First-principles data

SrRhCd (space group P21/c), (102) surface / DFT (r2SCAN) / surface energy 0.8 J/m²
Ca2NiAlO5 (space group No. 46) / DFT (r2SCAN) / width of the hyperbolic range of photon energy 0.00 eV / chroma C* 21 / lightness L* 49 / redness a* 6 / yellowness b* 20 / least plasma energy over polarisations 1.47 eV
Ag4Bi2O5 (space group No. 52) / hybrid DFT (HSE06) / calculated band gap 2.9 eV
Ra2PrInSe5 (space group Cmc21) / r2SCAN+rVV10 / energy of formation -1.9 eV per atom
(11-22)-oriented LuCo3Be2 surface (space group No. 191) / DFT (PBEsol) / surface energy 2.6 J/m²
Sc3Fe7B2 (space group No. 166) / DFT (r2SCAN) / ratio of the second-greatest to the greatest of the three principal plasma energies 0.65 / share of sunlight that a flat surface absorbs 41 % / transmittance of daylight through a film 10 nm thick 24 % / plasmonic quality −ε1/ε2 at 633 nm 0.17 / reflectance at 633 nm 58 % / contrast of the reflectance between polarisations at 633 nm 0 points
Bi16Se3 (space group No. 166) / r2SCAN+rVV10 / shear modulus 18 GPa / Young's modulus 46 GPa
Hf2Ge (space group No. 140) / the Boltzmann equation for a metal (r2SCAN, scaled by Ziman's formula, with PBEsol's spin-orbit correction) / phonon-limited resistivity at 77 K by Ziman's formula in r2SCAN, with any correction for spin-orbit coupling 4.12 μΩ cm
Hf4CuN2 (space group No. 63) / DFT (r2SCAN) / shear modulus 120 GPa / Young's modulus 300 GPa
MgZn7Te8 (space group F-43m) / r2SCAN+rVV10 / density 5.42 g/cm³ / energy above competing phases 11 meV/atom / cohesive energy 2.69 eV/atom
AgIn3P2Te2 (space group No. 115) / strained cells' levels (r2SCAN, without spin-orbit coupling) / electrons' deformation potential 5.6 eV
ternary skutterudite Ge3Ir2Se3 (space group No. 148) / phonons at Γ and the response to a field (r2SCAN) / static permittivity, as AMSET was given it 19.1 / polar phonon's effective energy 26 meV
ZnInAsTe (space group No. 25), temperature: 300 / Boltzmann equation in r2SCAN / mean lattice thermal conductivity in r2SCAN at 300 K 9.08 W/(m K) / lattice thermal conductivity in its worst direction at 300 K by the Boltzmann equation in r2SCAN 7.82 W/(m K) / ratio of the best direction's lattice thermal conductivity to the worst's at 300 K by the Boltzmann equation in r2SCAN 1.31 / mean width of the phonons, as a share of their frequency, at 300 K by the Boltzmann equation in r2SCAN 1.36 % / share of the lattice thermal conductivity that is tunnelling between modes at 300 K by the Boltzmann equation in r2SCAN 0.53 %
K2AlF5 (space group No. 123) / DFT (r2SCAN) / volume 16 Å³ per atom [measured: volume = 16.45 Å³/atom (diffraction)]
Mg4CdS5 (space group I-4m2) / hybrid DFT (HSE06) / calculated band gap 3.7 eV
La2Sc2Ga2O (space group I4/mmm), temperature: 300, mass of: La, mass: 45.0 / Boltzmann equation in r2SCAN, with La's mass set to 45 / mean width of the phonons, as a share of their frequency, at 300 K by the Boltzmann equation in r2SCAN, with one element's mass changed 0.80 % / share of the lattice thermal conductivity that is tunnelling between modes at 300 K by the Boltzmann equation in r2SCAN, with one element's mass changed 1.24 % / share of the heat-carrying phonons' scattering that is by four-phonon collisions at 300 K by the Boltzmann equation in r2SCAN, with one element's mass changed 8.9 % / free path beyond which half of the heat is carried at 300 K by the Boltzmann equation in r2SCAN, with one element's mass changed 41.4 nm